formula  symmetry  case  theory  remark  result  observed
hexagonal CrSi$_{2}$  -  under an applied pressure of 5 GPa  PBEsol+DMFT  -  calculated bandgap 0.31 eV  CrSi2 (C40, P6222) at ambient pressure: band gap = 0.35 eV (single crystal)
tetragonal Cu$_{3}$AgCl$_{4}$  I-42m, no. 121  -  MACE-MPA-0+D3(BJ) (machine-learned potential)  without LO-TO splitting  highest optical phonon frequency at Γ 238 cm-1  -
rhombohedral MoS$_{2}$  -  uniaxial strain ε = +3% along [11-20]  rev-vdW-DF2  -  strain energy E$_{s}$ 9.272 meV per atom; uniaxial normal stress (compression negative) 5.436 GPa  -
cubic InGeSb  P2$_{1}$3, no. 198  keeping the AuGeSb lattice  PBEsol  without LO-TO splitting  highest optical phonon frequency at Γ 228 cm-1  -
trigonal Ni$_{2}$Li  P-3m1, no. 164  -  mBEEF  -  calculated bandgap 0.00 eV  -
CdI2-type SiS$_{2}$  -  -  PBEsol+D3(BJ)  -  volume per atom 16.9 Å³/atom  SiS2 (I-42d): volume = 21.34 Å³/atom (diffraction)
Ga4AlSb5  I-4  -  HISS  -  bulk modulus K 59 GPa  -
rhombohedral Mg$_{2}$HgI$_{4}$  R-3m, no. 166  -  rVV10  -  frequency of the lowest Γ-point optical mode (negative values denote imaginary frequencies) 17.64 cm-1  -
tetragonal MgTiIrPt  I-4m2, no. 119  -  PBEsol  -  (ρλ)_avg over directions 15.27 10⁻¹⁶ Ω m²; product of resistivity and electron mean free path in the ab plane 112.9 10⁻¹⁶ Ω m²; ρλ along the c-axis 5.593 10⁻¹⁶ Ω m²; Poisson's ratio (Voigt–Reuss–Hill average) 0.297; aggregate compressional wave velocity V$_{P}$ 4.994 km s⁻¹; speed of sound (shear waves, polycrystal) 2.684 km s⁻¹  -
MoP2  C2/m  +1.5% biaxial strain in the (001) plane  PBEsol  -  volume per atom 14.6 Å³/atom  -
trigonal GaBNP  P3m1, no. 156  under an applied pressure of 2 GPa  SevenNet-0 (machine-learned potential)  -  volume per atom 12.2 Å³/atom  -
orthorhombic SnS  Pnma, no. 62  -  mBEEF  -  calculated minimum direct energy gap 1.503 eV  smallest direct gap = 1.3 eV (orthorhombic, approximate)
pyrochlore Lu2V2O7  Fd-3m  -  PBEsol+DMFT  -  maximum long-time d-shell magnetic moment in the paramagnetic phase 0.983 μ_B; largest instantaneous d-shell magnetic moment 1.523 μ_B  -
monoclinic AgAl$_{6}$  C2/m, no. 12  keeping the CuAl$_{6}$ lattice  PBEsol  -  density of states within about 0.2 eV of the Fermi energy 0.385 states/eV per atom  -
rhombohedral ZnAlPSe  R3m, no. 160  (0001)-plane biaxial strain: +0.8%  MN15-L  -  calculated bandgap 2.46 eV  -
monoclinic ordered SnS$_{0.2}$Se$_{0.2}$Te$_{0.6}$  Cm, no. 8  -  PET-MAD-S 1.6 (machine-learned potential)  -  bulk modulus K 28 GPa  -
BaCl4  P-1  -  PBEsol  -  speed of sound (shear waves, polycrystal) 1.554 km s⁻¹; Θ$_{D}$ (elastic) 170.9 K  -
tetragonal CaAl$_{2}$S$_{4}$  I422, no. 97  -  PBEsol  -  volume per atom 21.1 Å³/atom  -
GeSiC  P3m1  at 12 GPa  r2SCAN+SOC  -  density of states within about 0.2 eV of the Fermi energy 0.177 states/eV per atom  -
rhombohedral Sr$_{2}$BiSbO$_{6}$  R-3, no. 148  under an applied pressure of 2 GPa  EV93  -  calculated bandgap 2.61 eV  -
tetragonal MoPd$_{2}$  I4/mmm, no. 139  keeping the TaPd$_{2}$ lattice  TM  -  density of states within about 0.2 eV of the Fermi energy 0.931 states/eV per atom; ⟨v$_{F}$⟩ 1.958 10⁵ m/s  -
tetragonal BaGaSiF  P4/nmm, no. 129  keeping the BaAlSiF lattice  r2SCAN+D3(BJ)-ATM+SOC  doubtful  density of states within about 0.2 eV of the Fermi energy 0.094 states/eV per atom  -
tetragonal ordered MoGe$_{0.5}$Si$_{1.5}$  P4mm, no. 99  -  BEEF-vdW  -  volume per atom 14.0 Å³/atom  -
tetragonal Ti$_{2}$W  I4/mmm, no. 139  (001)-plane biaxial strain: -3%  PBEsol  without LO-TO splitting  highest optical phonon frequency at Γ 269 cm-1  -